Computed values

hcp In in P63/mmc was studied in LDA, where its V/N equals 24.7 Å³/atom. Experiment gives In (I4/mmm) a volume of 26.02 Å³/atom (diffraction).

Within HSEsol, AlCa2Si3Zn4 in C222, no. 21 is found to have a V/N of 17.9 Å³/atom.

Within PBEsol+D3(BJ), ordered Cd0.2Zn0.8S0.4Se0.6 in Imm2, no. 44 (-1% (100) biaxial strain) is found to have a V/N of 21.2 Å³/atom.

C18H16N2O4 in P-1 (-2% biaxial strain in the (100) plane) was studied in HSE06+D3, where its V/N equals 9.4 Å³/atom. In the lab, unstrained C18H16N2O4 (P-1) shows a volume of 9.92 Å³/atom (293 K, diffraction).

Within PBEsol+U+D3(BJ), cesium sodium indium chloride (Cs2NaInCl6) in Fm-3m, no. 225 is found to have a V/N of 27.5 Å³/atom.

silicon disulfide (SiS2) in C2/m, no. 12 was studied in PBEsol, where its V/N equals 16.9 Å³/atom. In the lab, SiS2 (I-42d) shows a volume of 21.34 Å³/atom (diffraction).

Au5FePdPt in Pmm2, no. 25 was studied in PET-OMat-S (machine-learned potential) (remark: not the ground state), where its V/N equals 16.7 Å³/atom.

H6Mg2Ru in Fm-3m, no. 225 (at a pressure of 6 GPa) was studied in PET-OMat-S (machine-learned potential), where its V/N equals 7.6 Å³/atom.

Within HSE12, ordered In0.625Ga0.375N in C2/m, no. 12 is found to have a V/N of 11.2 Å³/atom.

Within PET-OMat-S (machine-learned potential), CdSSe2Te3Zn5 in Pm, no. 6 is found to have a V/N of 26.9 Å³/atom.

Ba3O7Ti2 in Imm2, no. 44 was studied in r2SCAN, where its V/N equals 14.3 Å³/atom.

Within r2SCAN, platinum dioxide (PtO2) in Pa-3, no. 205 (-1.2% (111) biaxial strain) is found to have a V/N of 9.8 Å³/atom.

Within PBEsol, FeCo4Ni8 in C2/m (at 6 GPa) is found to have a V/N of 10.2 Å³/atom.

Within PET-OMat-S (machine-learned potential), B3Fe2Ni in R32, no. 155 is found to have a V/N of 8.4 Å³/atom.

BaGa2B2O7 in R32 was studied in HSE06, where its V/N equals 15.7 Å³/atom. In the lab, BaGa2B2O7 (Cmcm) shows a volume of 12.36 Å³/atom (diffraction).

BaO5Sn2 in C2/m, no. 12 was studied in rigid-ion Morse (force field), where its V/N equals 14.7 Å³/atom.